At the MS2 level, Mg$_{2}$TaN$_{3}$ in No. 15 (-0.75% [010] uniaxial strain) shows a computed band gap of 1.8 eV.
According to hybrid DFT (HSE06), Ru$_{2}$Al$_{3}$ in No. 139 (+1.5% axial strain along [100] at fixed cross-section) has a computed band gap of 0.0 eV.
At the WC level, Ag$_{2}$CoAu$_{9}$ in No. 12 shows a computed band gap of 0.0 eV.
At the PBEsol+DMFT level, L12 Fe$_{3}$Pt (+1% biaxial strain parallel to (111), zero out-of-plane strain) shows a computed band gap of 0.0 eV.
According to r2SCAN0, Cd$_{2}$Be$_{2}$SSe$_{3}$ in No. 156 has a computed band gap of 3.1 eV.
At the mBJ level, CS$_{2}$ (carbon disulfide) in No. 136 (at 1.5 GPa) shows a computed band gap of 3.2 eV.
At the hybrid DFT (HSE06) level, CsIn$_{3}$ in No. 119 (-0.5% [001] uniaxial strain) shows a computed band gap of 0.2 eV.
At the DFT (LDA) level, Si5CSn4 in R3m (-1% biaxial strain in the (11-20) plane) shows a computed band gap of 0.0 eV.
Experiment gives unstrained ScVO4 (I41/amd) an optical gap of 3.49 eV (77 K, lowest band of the luminescence excitation spectrum). According to hybrid DFT (HSE06), zircon scandium vanadate (-3% (110) biaxial strain) has a computed band gap of 4.3 eV.
At the HSE12 level, Cu$_{2}$ZnZrSe$_{4}$ in No. 121 shows a computed band gap of 2.1 eV.
According to DFT (LDA), SnZrO$_{3}$ in No. 99 (-1% [110] uniaxial strain) has a computed band gap of 1.3 eV.
According to DFT (LDA), Ca$_{3}$Al$_{3}$Si$_{2}$NbO$_{14}$ in No. 150 has a computed band gap of 3.9 eV.